Calculated properties

## ordered Hf₀.₅Ti₀.₅N (space group Pmmn), strained +2.4% in shear between [010] and [001]
DFT-PBE results
D(EF): 0.306 states/eV per atom
strain-induced change in total energy: 1.679 meV atom⁻¹
shear stress component: 2.098 GPa

## Rh (space group Fm-3m), at 15 GPa
MEAM (force field) results
mean atomic volume: 13.1 Å3/atom
measured: Rh (Fm-3m) at ambient pressure: volume = 13.75 Å³/atom (diffraction)

## GaN
PET-OMat-S (machine-learned potential) results
mean atomic volume: 11.8 Å3/atom
measured: volume = 11.52 Å³/atom (diffraction)

## AlB₃N₄ (space group P4̄3m), uniaxial strain ∥ [111]: +4.5%, transverse dimensions constant
GFN1-xTB (tight binding) results
strain-induced change in total energy: 23.37 meV atom⁻¹
uniaxial tensile stress (negative in compression): 21.70 GPa

## TaNb₂C₃ (space group P3̄m1), +3.6% axial strain in the [0001] direction
DFT-PBE results
a-axis lattice constant: 3.140 Å
c: 8.047 Å
density ρ: 9.733 g/cm^3
average nearest-neighbor distance ⟨dNN⟩: 2.248 Å
shortest bond length from C to its first coordination sphere: 2.245 Å
longest C–X distance (X = first-shell neighbor): 2.270 Å

## YbSi (space group Cmcm), +0.8% uniaxial strain along [100]
DFT (r2SCAN) results
remark: without LO-TO splitting
highest Γ-point phonon frequency: 393 1/cm

## PtNiSi₂ (space group Pmn2₁), uniaxial strain ∥ [100]: +2%, transverse dimensions constant
DFT-PBEsol results
average nearest-neighbor distance ⟨dNN⟩: 2.359 Å
shortest bond length from Ni to its first coordination sphere: 2.367 Å
longest Ni–X distance (X = first-shell neighbor): 2.822 Å

## tetragonal ZrO₂, +2.4% axial strain in the [110] direction
GW (G0W0 from PBE) results
theoretical Eg^dir: 5.430 eV
measured: ZrO2 (tetragonal, P42/nmc): smallest direct gap = 5.87 eV (film, nanostructure, 5 nm layers in Al2O3 nanolaminate, Al2O3 absorption subtracted, optical transmission and reflection)

## AlGa (space group P4/mmm), at 2 GPa
DFT-PBE results
frequency of the lowest Γ-point optical mode (negative values denote imaginary frequencies): 134.6 1/cm

## RbAu₃Se₂ (space group P3̄m1)
GLLB-SC results
CBM effective mass: 0.41 m_0

## RbC₈ (space group Fddd), -2.25% axial strain in the [010] direction
PBE+D3 results
remark: doubtful
mean density of states in a window of roughly ±0.4 eV centred on EF: 0.182 states/eV per atom

## FeCoPtNi (space group Pmm2), -1.6% axial strain in the [010] direction
DFT-PBE results
mean density of states in a window of roughly ±0.2 eV centred on EF: 0.995 states/eV per atom
average Fermi velocity: 2.832 10⁵ m/s
spin polarisation near the Fermi level: -59.91 %
highest spin moment of any atom: 2.748 μB

## Ga₆P₅As (space group R3)
GFN1-xTB (tight binding) results
frequency of the lowest Γ-point optical mode (negative values denote imaginary frequencies): 67.24 1/cm

## hexagonal K₃Sb
GW (G0W0 from PBE) results
theoretical Eg^dir: 0.831 eV
measured: band gap = 1.1 eV (hexagonal, n-type photocathode)

## NbSnSe₂Te₂ (space group P2/m), ε_biax = -1.5% in the (001) plane
rev-vdW-DF2 results
mean density of states in a window of roughly ±0.2 eV centred on EF: 0.468 states/eV per atom
strain-induced change in total energy: 2.772 meV atom⁻¹
mean in-plane stress (negative in compression): -1.081 GPa

## In₂HfGeO₇ (space group Cm), in the unit cell of In₂HfSiO₇
DFT-PBEsol results
theoretical Eg^dir: 2.612 eV

## Ga₂AlBi₃ (space group P6₃mc)
DFT-PBE results
density ρ: 6.562 g/cm^3
average nearest-neighbor distance ⟨dNN⟩: 2.787 Å
a-axis lattice constant: 4.551 Å
c: 22.39 Å
Bi-site bond length averaged over the 4 nearest neighbours: 2.791 Å

## SiO₂ (space group Cc)
HSE06@PBE results
theoretical Eg^dir: 7.423 eV
measured: SiO2 (P42/mnm): optical gap = 8.75 eV (single crystal, 290 K, optical absorption threshold)

## HfPtSi (space group F-43m), +1% biaxial strain in the (110) plane
MS2 results
mean atomic volume: 18.6 Å3/atom
measured: unstrained HfPtSi (Pnma): volume = 15.91 Å³/atom (diffraction)

## TaC (space group P3m1), at 4 GPa
DFT-PBE results
mean density of states in a window of roughly ±0.4 eV centred on EF: 0.391 states/eV per atom

## ordered W₀.₅Mo₀.₅S₂ (space group P6̄m2), strained +5.4% in shear between [11̄00] and [0001]
B3LYP results
theoretical energy band gap: 1.81 eV
measured: unstrained W0.5Mo0.5S2 (alloy, P63/mmc): band gap = 1.4 eV (photoluminescence at ambient conditions)

## CdSnO₂ (space group P4/nmm), at 1 GPa
GLLB-SC results
hole effective mass mh* harmonically averaged over directions: 0.745 m_0

## tetragonal perovskite SrZrO₃
PET-OMat-S (machine-learned potential) results
mean atomic volume: 14.2 Å3/atom
measured: SrZrO3 (Pnma): volume = 13.79 Å³/atom (diffraction)

## BaCeO2F2 (space group R3m), -1% biaxial strain in the (10-10) plane
PET-OMat-S (machine-learned potential) results
strain-induced change in total energy: 0.904 meV atom⁻¹
mean in-plane stress (negative in compression): -0.852 GPa

## ordered Ta₀.₇₅Nb₀.₂₅NO (space group Cm)
HSE06@PBE results
theoretical energy band gap: 3.38 eV

## IrGe (space group Pnma)
DFT (r2SCAN) results
mean atomic volume: 15.7 Å3/atom
measured: volume = 15.37 Å³/atom (diffraction)

## InGaPSb (space group P3m1), +2% biaxial strain in the (0001) plane
DFT-PBE results
remark: without LO-TO splitting
highest Γ-point phonon frequency: 290 1/cm

## Ni3Cu3Sn2 (space group R3m), at 3 GPa
DFT (r2SCAN) results
ΔV/V: -1.819 %

## ordered In₀.₄Al₀.₆As₀.₈Sb₀.₂ (space group R3m)
DFT-PBEsol results
CBM effective mass: 0.05 m_0

## wurtzite MgO (space group P6₃mc)
PET-OMAD-S (machine-learned potential) results
remark: without LO-TO splitting
highest Γ-point phonon frequency: 524 1/cm
measured: MgO (rocksalt, Fm-3m): highest zone-centre phonon = 396 cm⁻¹ (single crystal, 300 K, infrared spectroscopic ellipsometry)

## Pt₃ISn₂N (space group R3m)
DFT (LDA) results
remark: doubtful: it includes the strain energy of another functional's geometry
formation energy: -0.04 eV per atom

## PtNi₃Si₂ (space group P3̄m1)
SevenNet-0 (machine-learned potential) results
bulk modulus: 231 GPa